Simulation summary

Calculations on Ag2SrSi2 (I4/mmm) (biaxially strained by +2% in the (001) plane, cell otherwise fixed) with DFT-PBEsol yield a lowest zone-centre optic mode frequency (negative when imaginary) of 79.55 cm^-1.
Calculations on LiHgP (F-43m) (+2% biaxial strain in the (111) plane) with PET-MAD-S 1.6+D3(BJ) (machine-learned potential) (remark: without LO-TO splitting) yield a highest Γ-point phonon frequency of 267 cm^-1.
With PBE+D3(BJ), we obtain for Cd2AsI (P3m1) (remark: doubtful) an isotropic shear modulus μ (Hill approximation) of 5.28 GPa, a modulus of elasticity (Hill average) of 14.89 GPa, an elastic stiffness coefficient c11 of 51.08 GPa, an elastic stiffness coefficient c12 of 42.48 GPa, an elastic stiffness coefficient c13 of 10.21 GPa and an elastic stiffness coefficient c33 of 36.94 GPa.
Calculations on chalcopyrite AlAgSe2 with WC yield a computed minimum direct energy gap of 0.960 eV. As measured, it has a band gap of 2.55 eV.